Simulation summary

r²SCAN run on iridium oxide (Pa3̄, No. 205) finished: volume per atom = 9.7 Å^3/atom; vs experiment: IrO2 (P42/mnm): volume = 10.68 Å³/atom (diffraction)
PET-OMat-S (machine-learned potential) run on NiVSe4 (Cmmm), at 5 GPa finished: volume per atom = 19.0 Å^3/atom
MACE-MPA-0 (machine-learned potential) run on V₄TiSi₃ (I4/mcm, No. 140), (001) plane strained biaxially by -2.4% finished: volume per atom = 13.0 Å^3/atom
MACE-MPA-0+D3(BJ) (machine-learned potential) run on AlGa₂InO₆ (R3, No. 146) finished: volume per atom = 10.2 Å^3/atom
GGA-PBEsol run on gadolinium oxyselenide (I4/mmm, No. 139) finished: volume per atom = 17.7 Å^3/atom; vs experiment: Gd2O2Se (P-3m1): volume = 17.81 Å³/atom (diffraction)
GGA-PBEsol run on AgLaO₃ (Pm3̄m, No. 221) finished: volume per atom = 13.2 Å^3/atom
revTPSS run on LaIr5 (P6/mmm) finished: volume per atom = 17.5 Å^3/atom; vs experiment: volume = 17.68 Å³/atom (diffraction)
RPBE run on ordered In₀.₂₅Ga₀.₇₅Sb (P4̄3m, No. 215) finished: volume per atom = 33.2 Å^3/atom